Simulation summary

Pb2CdI6 (P-31m), -0.75% biaxial strain in the (0001) plane | PET-OMAD-S+D3(BJ) (machine-learned potential) | energy relative to the unstrained cell 0.418 meV/atom | mean in-plane stress, positive in tension -0.238 GPa
LaCdSi2 (P-3m1, no. 164) | DFT-HSE06 | elastic constant C33 106.5 GPa | elastic constant C44 27.00 GPa | Poisson's ratio (Hill average) 0.298 | longitudinal speed of sound in a polycrystal 4.540 km/s | transverse speed of sound in a polycrystal 2.437 km/s | elastic Debye temperature 284.2 K
Al4BAs5 (R3m, no. 160) | LAK | calculated band gap 0.91 eV
Ta3W2Mo (P3m1, no. 156) | PET-MAD-S 1.6 (machine-learned potential) (remark: without LO-TO splitting) | highest zone-center phonon 197 cm⁻¹
Ca3Sn2O7 (Cmmm, no. 65) | rigid-ion Morse (force field) (remark: without LO-TO splitting) | highest zone-center phonon 891 cm⁻¹
C16 Zr2Ni (I4/mcm, no. 140) | HISS | volume 18.4 Å³ per atom; vs experiment: volume = 18.32 Å³/atom (diffraction)
BaAg2PtSi (I4mm, no. 107) | DFT-r2SCAN | volume 22.1 Å³ per atom
D03 Fe3Ga, under +6.75% shear between [001] and [110] | DFT-r2SCAN | density of states within about 0.2 eV of the Fermi level 0.687 states/eV per atom | mean Fermi velocity 3.620 10⁵ m/s | spin polarisation near the Fermi level -51.57 % | largest spin moment on one atom 2.685 μB | energy relative to the unstrained cell 11.46 meV/atom | shear stress 6.059 GPa; vs experiment: unstrained Fe3Ga (Fm-3m): ordered moment = 2.18 μB (for Fe, 298 K, site D)
Ac4Se3STe2 (Cm, no. 8), uniaxial strain ∥ [010]: +1% | DFT-PBEsol | calculated smallest direct gap 2.199 eV
perovskite lanthanum yttriate, biaxial ε_∥ = +2.4%, (001) plane | GW (G₀W₀@PBEsol) | calculated band gap 7.22 eV
Mn2CoZn (P4mm) | DFT-PBEsol (remark: doubtful: two programs disagree under PBEsol; without LO-TO splitting) | highest zone-center phonon 274 cm⁻¹
VRuRhPt (Pmmm, no. 47) | DFT-PBEsol | transverse speed of sound in a polycrystal 3.688 km/s | elastic Debye temperature 510.9 K
Sr2HgF6 (Immm) | DFT-PBEsol (remark: doubtful) | hole mass (harmonic mean over directions) 3.319 m_e
SrMgAgSn2 (I-4m2, no. 119) | DFT-PBEsol (remark: without LO-TO splitting) | highest zone-center phonon 238 cm⁻¹
RhPt (R-3m, no. 166) | vdW-DF3-opt2 | formation energy -0.01 eV per atom
TiRuCoGa (F-43m, no. 216), external pressure of 4 GPa | BEEF-vdW | lowest optical phonon at the zone centre (negative if imaginary) 227.1 cm⁻¹
InScGe2O7 (C2, no. 5) | r2SCAN+rVV10 | formation energy -2.35 eV per atom
CdSn3Se4 (P4/mmm, no. 123) | DFT-HSE06 | density of states within about 0.2 eV of the Fermi level 0.046 states/eV per atom | shear modulus (Hill average) 29.00 GPa | Young's modulus (Hill average) 73.68 GPa | elastic constant C11 89.26 GPa | elastic constant C12 49.46 GPa | elastic constant C13 18.93 GPa
kesterite Cu2ZnGeTe4, -1.5% (001) biaxial strain, out-of-plane dimension fixed | MACE-MPA-0 (machine-learned potential) | energy relative to the unstrained cell 3.944 meV/atom | mean in-plane stress, positive in tension -1.531 GPa
NaAlAsH (P6_3mc, no. 186) | PBEsol+D3(BJ)-ATM | electron effective mass 0.31 electron masses
YTi2Mn3 (P4/mmm, no. 123) | PBEsol+DMFT | largest lasting moment of a d shell in the paramagnet 2.618 μB | largest instantaneous moment of a d shell 3.074 μB
Tl2CaF4 (I4/mmm) | PET-MAD-S 1.6 (machine-learned potential) (remark: without LO-TO splitting) | highest zone-center phonon 432 cm⁻¹
Nb2W3Co4 (P-3m1, no. 164) | PBEsol+SOC | density of states within about 0.2 eV of the Fermi level 1.111 states/eV per atom | largest spin moment on one atom 1.495 μB | largest orbital moment on one atom, in size 0.119 μB
ZnPtH6 (R-3) | DFT-HSE06 (remark: without LO-TO splitting) | highest zone-center phonon 2233 cm⁻¹